{"formula": "cubic Pb2CdSeO6", "sg": "#225", "xc": "vdW-DF-cx", "volume [Å³ per atom]": 13}
{"formula": "orthorhombic Ni3Co3Ga2", "sg": "#47", "case": "+2.4% biaxial strain in the (001) plane", "xc": "HSE06", "remark": "doubtful: the cell isn't fully relaxed", "volume [Å³ per atom]": 12}
{"formula": "Gd2C", "sg": "R-3m", "xc": "r2SCAN", "volume [Å³ per atom]": 24}
{"formula": "trigonal silver thiogallate", "sg": "#156", "xc": "SCAN+rVV10", "volume [Å³ per atom]": 19, "observed": "AgGaS2 (I-42d): volume 21.15 Å³/atom (diffraction)"}
{"formula": "Cs2H2SSe", "sg": "P1", "xc": "PET-OMAD-S (machine-learned potential)", "volume [Å³ per atom]": 31}
{"formula": "trigonal Ga5AlN2P4", "sg": "#156", "xc": "r2SCAN", "volume [Å³ per atom]": 17}
{"formula": "tetragonal Sc5Co4Pd", "sg": "#123", "xc": "MACE-MPA-0 (machine-learned potential)", "volume [Å³ per atom]": 16}
{"formula": "monoclinic Sr2Mg2SiSn", "sg": "#11", "xc": "PET-OMAD-S (machine-learned potential)", "volume [Å³ per atom]": 27}